Computed values

- NbS in P3m1, Sn substituting for Nb, 1 in 18: HSE average DOS within approximately ±0.4 eV of the Fermi level 0.504 states/eV per atom
- Ti₂TaSiC₄ in P3m1, no. 156: GGA-PBEsol average DOS within approximately ±0.4 eV of the Fermi level 0.248 states/eV per atom
- AgNbZr₂, (110) slab, ~7 Å thick, outermost Ag replaced by Cd: DFT-LDA average DOS within approximately ±0.2 eV of the Fermi level 1.239 states/eV per atom
- Nb₃SiN in Cmcm, no. 63: GGA-PBEsol (remark: doubtful: the average over energy may be far from the value at the Fermi level itself, and can even change the other way) average DOS within approximately ±0.4 eV of the Fermi level 0.464 states/eV per atom
- TiSc₄Sb₅, (001) slab, film thickness ~14 Å, {100}-oriented with respect to the parent cubic axes, Y in place of the outermost Sc: r²SCAN workfunction 4.00 eV
- ZrSSe in P6₃mc, no. 186, Te atom occupying a S lattice site, 1 of 8 replaced: HSE06+D3(BJ) calculated largest gap near EF 1.053 eV, calculated highest occupied to lowest unoccupied eigenvalue gap 1.053 eV [experimental value: undoped ZrSSe (alloy, P-3m1): band gap = 1.32 eV (optical absorption)]
- Pd₂Co₃ in P3m1, no. 156, Fe atom occupying a Co lattice site (site 6 of 6), 16.7% Fe doping: TM average DOS within approximately ±0.4 eV of the Fermi level 0.857 states/eV per atom, spin polarization near EF -59.69 %, M_tot per cell 12.98 Bohr magnetons, maximum site-projected spin moment 2.882 Bohr magnetons
- IrTa₃ in Pm3̄n, no. 223, Ti atom occupying a Ta lattice site, 1 of 24 replaced: GGA-PBEsol average DOS within approximately ±0.4 eV of the Fermi level 0.546 states/eV per atom
- AlCr in Pnma, no. 62, (010) facet, t_film = 4.1 Å: r²SCAN (remark: doubtful: it includes the strain energy of another functional's geometry) E_surf 2.00 J/m²
- Sn₃O₄ in P2₁/c, no. 14, Cu atom occupying a Sn lattice site (6-fold site), 1 of 12 replaced: HSE (remark: doubtful: it includes the strain energy of another functional's geometry) energy of substitution 5.42 eV
- In₅NiRh₄ in P4/mmm, no. 123, (101) facet, t_film = 9.2 Å: r²SCAN workfunction 3.94 eV
- PdCoRu₂W₂Si₆ in Fmm2, no. 42: GGA-PBEsol formation energy per atom -0.23 eV/atom
- Zr₂N₂S in P3̄m1, no. 164, (112̄0) facet, t_film = 3.6 Å: DFT-LDA CBM depth below vacuum 4.27 eV
- HgCd₃Mg₂Te₆ in P4̄m2, no. 115, neutral Te monovacancy (site 2 of 3), simulation box of 24 atoms: r²SCAN average displacement of first-nearest-neighbor atoms away from the defect site -0.210 Å, max. displacement of host atoms 1.293 Å
- CdNaK₂F₆ in I4/m, no. 87, (100) facet, t_film = 12.0 Å: HSE workfunction 8.74 eV
- AuMgBa₂ in R3m, no. 160: SCAN+rVV10 (remark: doubtful: it includes the strain energy of another functional's geometry) formation energy per atom -0.50 eV/atom